Computed values

ordered Mg₀.₅Cd₀.₅S (space group P3m1, No. 156) by LDA → cell volume per atom 23 Å3/atom
Zr3Co3Ge2Si (space group P-6) by MACE-MPA-0 (machine-learned potential) → cell volume per atom 15 Å3/atom
Be2LuN2Cl (space group P-6m2) by PET-OMAD-S+D3(BJ) (machine-learned potential) → cell volume per atom 11 Å3/atom
Mg₂N₄SiSn (space group I4̄, No. 82), -0.75% uniaxial strain along [100] by PET-OMat-S+D3(BJ) (machine-learned potential) → cell volume per atom 12 Å3/atom
Te₃Ti₂ (space group P3̄1c, No. 163), +1.6% uniaxial strain along [0001] by GGA-PBEsol → cell volume per atom 24 Å3/atom
layered hexagonal aluminium nitride, started as P63/mmc by GGA-PBEsol → cell volume per atom 10 Å3/atom [measured: AlN (P63mc): volume = 10.43 Å³/atom (diffraction)]
Si₂Sn (space group Imm2, No. 44) by PET-MAD-S 1.6 (machine-learned potential) → cell volume per atom 25 Å3/atom
LiH (space group Fm-3m), +2% biaxial strain in the (001) plane by MACE-MPA-0 (machine-learned potential) → cell volume per atom 8 Å3/atom [measured: unstrained LiH (Fm-3m): volume = 8.45 Å³/atom (diffraction)]
CsMgNaSe₂ (space group P4̄m2, No. 115) by PET-OMat-S+D3(BJ) (machine-learned potential) → cell volume per atom 32 Å3/atom
Cr₂NbP₄Ti (space group Pm, No. 6), at 6 GPa by PET-OMat-S (machine-learned potential) → cell volume per atom 14 Å3/atom
MoSi2C3 (space group P3m1), +1.5% biaxial strain in the (0001) plane by PET-OMat-S (machine-learned potential) → cell volume per atom 11 Å3/atom
Co₃PtS₂Si (space group R3̄m, No. 166), at 20 GPa by GGA-PBEsol → cell volume per atom 12 Å3/atom